Calculated properties

an alpha2-Ti3Al(20-21) slab was studied in r²SCAN, where its vacuum work function equals 4.10 eV.
Within DFT-LDA, rock salt ZrN in Fm-3m (compare: structure) is found to have a volume V calculated within the local density approximation (LDA) of 11.58 Å^3/atom and a LDA-calculated formation enthalpy ΔHf at 0 K of -2.143 eV atom⁻¹. Experimentally, it has a volume of 11.99 Å³/atom (diffraction) and a formation enthalpy of -365.3 kJ/mol (298.15 K).
triclinic As2 Cu2 Mn1 O8 in P-1 was studied in r2SCAN+U, where its density equals 4.87 g/cm3 and its E_compound − E_competing phases equals 32 meV/atom.
Within r2SCAN+U, monoclinic La2 Ni2 O5 in C2/c is found to have an E_form of -2.55 eV atom⁻¹.
Within r²SCAN, trigonal C8 N4 P1 Zr12 in P3m1 (ISPIN = 1) is found to have an atomic volume of 13.2 Å^3/atom.
Within r²SCAN, a tetragonal Mo5Si3(321) slab is found to have a surface energy per unit area of 2.57 J/m^2.
monoclinic Ga1 O3 Sc1 in C2/m was studied in HSE, where its calculated direct band gap equals 5.33 eV, its calculated Eg^SOC equals 5.33 eV, its density equals 4.58 g/cm3 and its E_compound − E_competing phases equals -10 meV/atom.
monoclinic Hf3 Sc1 Si4 in Pm was studied in r²SCAN, where its Wulff-shape surface energy Σγ_hkl A_hkl/ΣA_hkl equals 1.673 J/m^2, its flatness of the equilibrium crystal habit equals 1.07, its elongation of the Wulff shape equals 1.12, its sphericity Ψ of the equilibrium particle shape equals 0.90 and its 5 nm particle formation energy equals -0.614 eV atom⁻¹.
Within r2SCAN+rVV10, tetragonal Co1 Ta2 in I4/mcm is found to have a density of 15.36 g/cm3, an E_compound − E_competing phases of -46 meV/atom, a crystal binding energy relative to isolated atoms of 7.41 eV atom⁻¹ and a density of states at the Fermi energy of 0.78 per eV per atom.
Within HSE, monoclinic In1 O6 V2 in C2/m is found to have an atomic volume of 11.5 Å^3/atom.
Within HSEsol, tetragonal Mg1 Se4 Zn3 in I-42m is found to have an atomic volume of 23.2 Å^3/atom.
Within an estimate of Ce³⁺'s light (PBEsol ΔSCF and a learned potential's force constants, scaled to measurement), monoclinic Ga2 O9 Y4 in P21/c is found to have an est. Ce(III) 5d-to-4f transition energy in emission of 2.42 eV.
pyrochlore Lu2Ti2O7 was studied in r2SCAN+U, where its magnetization M equals 0.00 μB/atom.
Within r2SCAN+rVV10, hexagonal Al1 N1 V2 in P63/mmc (ISPIN = 1) is found to have a bulk modulus B of 194 GPa.
Within r²SCAN, hexagonal Al3 Mg1 Zr5 in P63/mcm is found to have a modulus of rigidity of 63 GPa and an E-modulus of 157 GPa.
a tetragonal La1 Ni1 Sb2(103) slab in P4/nmm (ISPIN = 1) was studied in r2SCAN+rVV10, where its vacuum work function equals 3.98 eV.